Calculated properties

With MACE-MPA-0+D3(BJ) (machine-learned potential), we obtain for CaMgOS (P21/m) (Pm order with 50% unlike pairs) a volume of 15.3 Å³/atom.

Calculations on GeBi2Se4 (R-3m) with rev-vdW-DF2 yield a volume of 25.7 Å³/atom.

Calculations on Ta2CN (P-6m2) (+2.4% uniaxial strain along [0001]) with SevenNet-0 (machine-learned potential) yield a volume of 11.5 Å³/atom.

Calculations on MgAg2GeTe4 (I-4) (-1.6% biaxial strain in the (001) plane) with PET-MAD-S 1.6 (machine-learned potential) yield a volume of 31.6 Å³/atom.

With MACE-MPA-0 (machine-learned potential), we obtain for Sr3Ti2SnO9 (P4/mmm) (-1.6% uniaxial strain along [001]) a volume of 12.7 Å³/atom.

Calculations on 3R-MoSSe (R3m) with optB88-vdW yield a volume of 19.9 Å³/atom.

With PBE, we obtain for HfZrTi2O8 (C222) (+4.5% biaxial strain in the (001) plane) a volume of 13.5 Å³/atom.

Experiment gives unstrained MoSi2 (I4/mmm) a volume of 13.42 Å³/atom (diffraction). Calculations on beta-MoSi2 (P6222) (+3% biaxial strain in the (0001) plane) with PBE yield a volume of 14.2 Å³/atom.

Measurements on ScN (Fm-3m) find a volume of 11.46 Å³/atom (diffraction). With PBE, we obtain for B1 scandium nitride a volume of 11.5 Å³/atom.

Experimentally, Mn3GaN (Pm-3m) has a volume of 11.85 Å³/atom (diffraction). Calculations on manganese gallium nitride (Pm-3m) with LAK (remark: doubtful) yield a volume of 13.8 Å³/atom.

In the lab, unstrained Zr2N2S (P63/mmc) shows a volume of 14.47 Å³/atom (diffraction). Calculations on beta-Zr2N2S (-3% uniaxial strain along [1-100]) with r²SCAN yield a volume of 14.4 Å³/atom.

With SevenNet-0 (machine-learned potential), we obtain for InAlGa2N3P (Pm) (-3% biaxial strain in the (001) plane) a volume of 14.1 Å³/atom.

With PBEsol, we obtain for Cd3Pb5O8 (Imm2) a volume of 19.3 Å³/atom.

With PBE, we obtain for SrPbTiSnO6 (R3m) (-0.75% uniaxial strain along [0001]) a volume of 13.2 Å³/atom.

Calculations on Pb2Al (I4/mmm) with PET-OMat-S (machine-learned potential) yield a volume of 27.9 Å³/atom.

Calculations on W5Mo2 (Fmmm) (+1.5% biaxial strain in the (100) plane) with SevenNet-0 (machine-learned potential) yield a volume of 16.3 Å³/atom.

With PBEsol, we obtain for FeSi-type ruthenium monosilicide (P213) a volume of 12.9 Å³/atom.

Calculations on InGa5N6 (Cm) (-1% biaxial strain in the (001) plane) with GFN1-xTB (tight binding) yield a volume of 13.4 Å³/atom.

Calculations on InGa2N3 (P3m1) (+3% biaxial strain in the (0001) plane) with GFN1-xTB (tight binding) yield a volume of 14.8 Å³/atom.

Calculations on Cu6AlSn (Pmm2) with vdW-DF-cx yield a volume of 13.2 Å³/atom.

When unstrained FeB (Pnma) is measured, the volume is 8.23 Å³/atom (300 K, diffraction). Calculations on iron monoboride (Pnma) (-2% biaxial strain in the (010) plane) with PET-OMat-S (machine-learned potential) yield a volume of 7.8 Å³/atom.

In experiments on AgCl (Fm-3m), the volume is 21.33 Å³/atom (diffraction). Calculations on silver chloride (P63mc) with PBEsol+U yield a volume of 25.4 Å³/atom.

In the lab, WO3 (P4/nmm) shows a volume of 13.83 Å³/atom (diffraction). With PET-OMAD-S (machine-learned potential), we obtain for tungsten(VI) oxide (P21/c) a volume of 13.7 Å³/atom.

Calculations on kochkarite (PbBi4Te7) (P-3m1) (+1.6% uniaxial strain along [11-20]) with GFN1-xTB (tight binding) yield a volume of 30.3 Å³/atom.